DFT results

PET-MAD-S 1.6 (machine-learned potential) run on Hg3InGa2C3 in P-62m, #189 finished: C44 = 16.01 GPa, polycrystalline Poisson's ratio ν (Hill average) = 0.320, longitudinal sound speed in the polycrystalline material = 3.759 km s⁻¹, shear sound speed (polycrystalline) = 1.934 km s⁻¹, θ_D^el = 247.0 K
PET-OMAD-S (machine-learned potential) run on TiCu in R-3m, #166 finished: C44 = 47.42 GPa, polycrystalline Poisson's ratio ν (Hill average) = 0.381, longitudinal sound speed in the polycrystalline material = 4.796 km s⁻¹, shear sound speed (polycrystalline) = 2.105 km s⁻¹, θ_D^el = 295.2 K [measured: Cu0.5Ti0.5 (alloy, amorphous): Debye temperature 326 K (calorimetric, melt-spun ribbon, from low-temperature T^3 term, pulse calorimetry); TiCu (amorphous): Poisson's ratio 0.36 (293 K)]
MACE-MPA-0 (machine-learned potential) run on CdCu3SnSiO8 in R3m, #160 finished: C44 = 31.62 GPa, polycrystalline Poisson's ratio ν (Hill average) = 0.385, longitudinal sound speed in the polycrystalline material = 5.220 km s⁻¹, shear sound speed (polycrystalline) = 2.255 km s⁻¹, θ_D^el = 333.6 K
vdW-DF-C09 run on 1T-PtS2 (remark: doubtful: it relaxed to a cell whose proportions differ from the given one's by over 8%) finished: C44 = 58.75 GPa, polycrystalline Poisson's ratio ν (Hill average) = 0.203
MACE-MPA-0 (machine-learned potential) run on Zr4IrCu3 in P4/mmm, #123 finished: C44 = 45.89 GPa
revPBE run on B2 RuAl in Pm-3m finished: C44 = 124.5 GPa, polycrystalline Poisson's ratio ν (Hill average) = 0.273, longitudinal sound speed in the polycrystalline material = 6.587 km s⁻¹, shear sound speed (polycrystalline) = 3.682 km s⁻¹, θ_D^el = 509.9 K [measured: Poisson's ratio 0.28 (polycrystal, experimental column of Table 8)]
PET-OMAD-S (machine-learned potential) run on ZnZrH6 in R-3m, #166 finished: C44 = 29.77 GPa, polycrystalline Poisson's ratio ν (Hill average) = 0.351, longitudinal sound speed in the polycrystalline material = 5.242 km s⁻¹, shear sound speed (polycrystalline) = 2.511 km s⁻¹, θ_D^el = 447.3 K
PET-OMat-S (machine-learned potential) run on CdZn3S3Se in P3m1, #156 finished: C44 = 22.57 GPa
SevenNet-l3i5 (machine-learned potential) run on Zn2SnGeO6 in R3, #146 finished: C44 = 71.91 GPa, polycrystalline Poisson's ratio ν (Hill average) = 0.307, longitudinal sound speed in the polycrystalline material = 6.665 km s⁻¹, shear sound speed (polycrystalline) = 3.517 km s⁻¹, θ_D^el = 528.7 K
PET-MAD-S 1.6 (machine-learned potential) run on ordered Sr0.5Ba0.5F2 in P4/mmm, #123 finished: C44 = 32.20 GPa, polycrystalline Poisson's ratio ν (Hill average) = 0.289, longitudinal sound speed in the polycrystalline material = 4.840 km s⁻¹, shear sound speed (polycrystalline) = 2.636 km s⁻¹, θ_D^el = 334.3 K
SevenNet-0 (machine-learned potential) run on RuFeAl2 in P4/mmm, #123 finished: C44 = 97.83 GPa, polycrystalline Poisson's ratio ν (Hill average) = 0.292, longitudinal sound speed in the polycrystalline material = 5.911 km s⁻¹, shear sound speed (polycrystalline) = 3.205 km s⁻¹, θ_D^el = 454.6 K
PET-OMat-S+D3(BJ) (machine-learned potential) run on ordered In0.5Ga0.5S in P-6m2, #187 finished: C44 = 9.37 GPa, polycrystalline Poisson's ratio ν (Hill average) = 0.264
PET-OMAD-S (machine-learned potential) run on ordered GaP0.8As0.2 in R3m, #160 finished: C44 = 38.59 GPa
SevenNet-0 (machine-learned potential) run on NbMoCo10 in R-3 finished: C44 = 51.06 GPa, polycrystalline Poisson's ratio ν (Hill average) = 0.373, longitudinal sound speed in the polycrystalline material = 5.368 km s⁻¹, shear sound speed (polycrystalline) = 2.412 km s⁻¹, θ_D^el = 357.0 K
PET-OMAD-S (machine-learned potential) run on HfTi2Mo3N6 in P3m1 finished: C44 = 197.1 GPa, polycrystalline Poisson's ratio ν (Hill average) = 0.258, longitudinal sound speed in the polycrystalline material = 7.712 km s⁻¹, shear sound speed (polycrystalline) = 4.407 km s⁻¹, θ_D^el = 677.1 K
GFN1-xTB (tight binding) run on 4H diamond (C) in P63/mmc finished: C44 = 454.7 GPa, polycrystalline Poisson's ratio ν (Hill average) = 0.135, empirical-model Hv = 77.15 GPa, longitudinal sound speed in the polycrystalline material = 18.39 km s⁻¹, shear sound speed (polycrystalline) = 11.95 km s⁻¹, θ_D^el = 2200 K [measured: C (diamond): Debye temperature 2230 K (low temperature limit); C (diamond, Fd-3m): Poisson's ratio 0.07 (CVD), Knoop hardness 8000 kgf/mm² (natural), longitudinal speed of sound 18.3 km/s (average longitudinal velocity), transverse speed of sound 12.8 km/s]
PET-OMat-S (machine-learned potential) run on TaNb2N3 in P-6m2, #187 finished: C44 = 195.8 GPa
r²SCAN run on Si-XII finished: C44 = 70.35 GPa, polycrystalline Poisson's ratio ν (Hill average) = 0.179, empirical-model Hv = 10.70 GPa, longitudinal sound speed in the polycrystalline material = 8.410 km s⁻¹, shear sound speed (polycrystalline) = 5.257 km s⁻¹, θ_D^el = 655.6 K [measured: Si (Fd-3m): longitudinal speed of sound 8.43 km/s (approximate, anisotropic), Debye temperature 640 K (bulk value); Si (cubic, Fd-3m): Poisson's ratio 0.28; Si (diamond, Fd-3m): Knoop hardness 1150 kgf/mm² (300 K), transverse speed of sound 5845 m/s, or 5.845 km/s (298 K)]
MACE-MPA-0 (machine-learned potential) run on GePbCSn in P3m1 finished: C44 = 6.22 GPa, polycrystalline Poisson's ratio ν (Hill average) = 0.401, longitudinal sound speed in the polycrystalline material = 3.252 km s⁻¹, shear sound speed (polycrystalline) = 1.320 km s⁻¹, θ_D^el = 156.7 K
Stillinger-Weber (force field) run on ordered Hg0.5Zn0.5S in P3m1, #156 finished: C44 = 22.93 GPa, polycrystalline Poisson's ratio ν (Hill average) = 0.354, longitudinal sound speed in the polycrystalline material = 4.498 km s⁻¹, shear sound speed (polycrystalline) = 2.139 km s⁻¹, θ_D^el = 254.5 K
MACE-MPA-0+D3(BJ) (machine-learned potential) run on La2GeCl2 in R-3m, #166 finished: C44 = 11.74 GPa, polycrystalline Poisson's ratio ν (Hill average) = 0.305
SevenNet-l3i5 (machine-learned potential) run on Ag4In4Se7S in R3m, #160 finished: C44 = 2.39 GPa
PET-OMat-S (machine-learned potential) run on TaSiC2 in R3m, #160 finished: C44 = 53.06 GPa, polycrystalline Poisson's ratio ν (Hill average) = 0.302, longitudinal sound speed in the polycrystalline material = 6.308 km s⁻¹, shear sound speed (polycrystalline) = 3.357 km s⁻¹, θ_D^el = 482.4 K
GFN1-xTB (tight binding) run on CuPt-ordered GaP0.5As0.5 finished: C44 = 30.59 GPa, polycrystalline Poisson's ratio ν (Hill average) = 0.271, empirical-model Hv = 5.147 GPa, longitudinal sound speed in the polycrystalline material = 4.966 km s⁻¹, shear sound speed (polycrystalline) = 2.784 km s⁻¹, θ_D^el = 323.6 K
PET-OMAD-S+D3(BJ) (machine-learned potential) run on MgZn2S2Se in P3m1 finished: C44 = 20.49 GPa, polycrystalline Poisson's ratio ν (Hill average) = 0.339, longitudinal sound speed in the polycrystalline material = 5.056 km s⁻¹, shear sound speed (polycrystalline) = 2.495 km s⁻¹, θ_D^el = 303.7 K
MACE-MPA-0 (machine-learned potential) run on MgCdZn2O4 in P3m1, #156 finished: C44 = 26.65 GPa, polycrystalline Poisson's ratio ν (Hill average) = 0.366, longitudinal sound speed in the polycrystalline material = 5.468 km s⁻¹, shear sound speed (polycrystalline) = 2.514 km s⁻¹, θ_D^el = 354.9 K
PBE+D3 run on GeSSe in P3m1, #156 finished: C44 = 8.48 GPa, polycrystalline Poisson's ratio ν (Hill average) = 0.268
PET-OMAD-S (machine-learned potential) run on TaMoN2 in P-6m2 finished: C44 = 160.3 GPa, polycrystalline Poisson's ratio ν (Hill average) = 0.277, longitudinal sound speed in the polycrystalline material = 6.756 km s⁻¹, shear sound speed (polycrystalline) = 3.754 km s⁻¹, θ_D^el = 572.7 K
PET-OMat-S (machine-learned potential) run on TiCuNi2 in R3m, #160 finished: C44 = 39.93 GPa, polycrystalline Poisson's ratio ν (Hill average) = 0.377, longitudinal sound speed in the polycrystalline material = 5.143 km s⁻¹, shear sound speed (polycrystalline) = 2.285 km s⁻¹, θ_D^el = 332.1 K
PET-OMat-S (machine-learned potential) run on NaHgBr2 in R-3m, #166 finished: C44 = 7.77 GPa, polycrystalline Poisson's ratio ν (Hill average) = 0.336, longitudinal sound speed in the polycrystalline material = 2.371 km s⁻¹, shear sound speed (polycrystalline) = 1.179 km s⁻¹, θ_D^el = 126.7 K
SevenNet-0 (machine-learned potential) run on Sr3BPO3 in P63/mmc, #194 finished: C44 = 28.09 GPa, polycrystalline Poisson's ratio ν (Hill average) = 0.255, longitudinal sound speed in the polycrystalline material = 4.851 km s⁻¹, shear sound speed (polycrystalline) = 2.784 km s⁻¹, θ_D^el = 341.4 K
PET-OMat-S (machine-learned potential) run on Hf4Al2CN in P-3m1 finished: C44 = 99.53 GPa